Simulation summary

* tetragonal NaAg2Cl3 (I4/mmm): DD-r2SCANH computed band gap E_g 3.76 eV
* tetragonal VSiSb (P4/nmm), neutral vanadium vacancy (Vac_{V}), 24-atom cell: DFT (r2SCAN) mean density of states in a window of roughly ±0.4 eV centred on E_F 0.344 states/eV per atom
* trigonal CsK2At3 (P-3m1): DFT (PBEsol) volume per atom 50.4 Å³ per atom
* orthorhombic PdInPb (Ima2): MACE-MPA-0 (machine-learned potential) volume per atom 22.6 Å³ per atom
* monoclinic Sc4BiAs2 (P21/m), Sn dopant on a Bi site (SnBi), 1 in 4: vdW-DF2 mean density of states in a window of roughly ±0.4 eV centred on E_F 0.686 states/eV per atom
* orthorhombic CuAgSn8 (C222): MACE-MPA-0 (machine-learned potential) Γ-point frequency of the computational cell's topmost phonon branch 132.2 cm-1, formation energy referenced to the Ccce phases of AgSn4 and CuSn4 1.148 meV/atom
* monoclinic NaMoO3F (P21/m), (010) face, 7.4 Å film: HSE06@PBE EA 4.21 eV
* Mn2IrRh2PtAlGa (I212121): DFT (r2SCAN) (remark: doubtful: it includes the strain energy of another functional's geometry) formation energy -0.76 eV/atom
* tetragonal WPt6In (P4/mmm), Sn dopant on an In site (SnIn), 1 in 4: DFT (PBEsol) mean density of states in a window of roughly ±0.4 eV centred on E_F 0.672 states/eV per atom
* tetragonal Sc4CuAuAg6 (I4mm): DFT (r2SCAN) mean density of states in a window of roughly ±0.4 eV centred on E_F 0.356 states/eV per atom, formation energy referenced to the P4mm phases of Sc2AuAg3 and Sc2CuAg3 1.719 meV/atom
* tetragonal YbFe2Ge2 (I4/mmm), (100) face, 3.9 Å film: HISS computed band gap E_g 0.00 eV [measured: bulk YbFe2Ge2 (I4/mmm): band gap = 0 eV (a metal, no gap)]
* tetragonal RuPd2NiGe2 (P42/nmc), (001) face, 12.7 Å film: DFT (r2SCAN) work function Φ 4.65 eV